ordered Mn3Al0.5Ga0.5C in Fm-3m, No. 225, uniaxial strain ε = +0.8% along [111] by PBE (remark: doubtful) -> near-Fermi-level density of states (DOS, window half-width ≈ 0.2 eV) 0.724 states/eV per atom
LiRh in P-6m2, No. 187, biaxially strained by -3% in the (0001) plane by PBE+rVV10L -> near-Fermi-level density of states (DOS, window half-width ≈ 0.2 eV) 0.682 states/eV per atom, average Fermi velocity 4.776 10⁵ m/s, strain-induced change in total energy 33.86 meV per atom, mean in-plane normal stress in the tension-positive convention -14.53 GPa
InS in C2/m by PET-MAD-S 1.6+D3(BJ) (machine-learned potential) -> cell volume per atom 22.9 Å³ per atom [measured: InS (Pnnm): volume 23.29 Å³/atom (diffraction)]
Sr2ZrHfO6 in P4/mmm, on the lattice of Ba2ZrHfO6 by PBE -> calculated Eg (direct) 3.467 eV